Simulation summary

Task: estimate the r2SCAN meta-GGA result for Be2HgZnTe2Se2 in Cm.
Answer: volume 24.2 Å3/atom

Task: estimate the HSE06 hybrid DFT result for Se substituting for S in Sc2InS4 in I41/amd (1 in 16).
Answer: density of states within about 0.4 eV of the Fermi energy 0.098 states/eV per atom

Task: estimate the AM05 result for the (0001) surface of MgAg3 in P63/mmc (7.1 Å film).
Answer: density of states within about 0.2 eV of the Fermi energy 0.448 states/eV per atom

Task: estimate the HSE06 hybrid DFT result for As1 Fr1 K2 in Fm-3m, cubic (remark: doubtful: it includes the strain energy of another functional's geometry).
Answer: formation enthalpy -0.27 eV atom⁻¹

Q: What does HISS give for Ag2 Mg1 Zn6 in C2/m, monoclinic?
A: The calculated band-gap energy is 0.00 eV.

Task: estimate the r2SCAN+rVV10 result for a (0001)-oriented Fe3 Ni1 surface in R-3m, rhombohedral (slab thickness = 4.0 Å).
Answer: density of states within about 0.2 eV of the Fermi energy 0.642 states/eV per atom, spin polarisation of the electronic states near the Fermi level -57.56 % and largest on-site spin moment 3.100 Bohr magnetons

Task: estimate the HSE06 hybrid DFT result for Ba2 La1 O6 Ru1 in R-3, rhombohedral (remark: not the ground state).
Answer: calculated largest eigenvalue gap in the neighborhood of the Fermi level 2.255 eV, calculated HOMO-LUMO gap 2.255 eV and largest on-site spin moment 1.902 Bohr magnetons
Measurements on Ba2 La1 O6 Ru1 (P-1) find an ordered moment of 1.96 μB (powder, for Ru, neutron diffraction).

Task: estimate the DFT (PBEsol) result for Pb4S2SeTe in R-3m.
Answer: formation enthalpy -0.50 eV atom⁻¹

Task: estimate the DFT (PBEsol) result for the (10-10) surface of WNi2 in P6/mmm (10.5 Å film).
Answer: calculated band-gap energy 0.00 eV

Q: What does PET-OMAD-S (machine-learned potential) give for Ti substituting for Nb (next to 3 C and 3 N) in Zr3Nb2CN4 in Cm (1 in 6)?
A: The substitutional energy is -0.99 eV.

Q: What does vdW-DF2 give for the (100) surface of Rh4InSn6 in I-42m (10.3 Å film)?
A: The work function φ is 4.71 eV.

Task: estimate the HSE06+D3(BJ) result for a two-dimensional (2D) nanosheet of ditungsten trinitride in P63/mmc, hexagonal (2 monolayers).
Answer: density of states within about 0.2 eV of the Fermi energy 0.282 states/eV per atom

Task: estimate the PBEsol+DMFT result for a (10-11)-oriented Co1 Rh4 surface in R-3m, rhombohedral (slab thickness = 6.9 Å).
Answer: largest long-lived d-shell local moment in the paramagnetic state 1.123 Bohr magnetons, largest instantaneous d-electron local moment 1.776 Bohr magnetons and quasiparticle mass renormalization 1.828

Task: estimate the AM05 result for Br3 Rb2 Tl1 in Immm, orthorhombic.
Answer: electron effective mass 0.61 m_e

Task: estimate the DFT (PBEsol) result for Cu1 Mg4 Zn1 in I422, tetragonal.
Answer: formation enthalpy -0.08 eV atom⁻¹

Task: estimate the DFT-LDA result for a (110)-oriented Ga5 Pt1 Rh4 surface in P4/mmm, tetragonal (slab thickness = 6.2 Å).
Answer: density of states within about 0.2 eV of the Fermi energy 0.516 states/eV per atom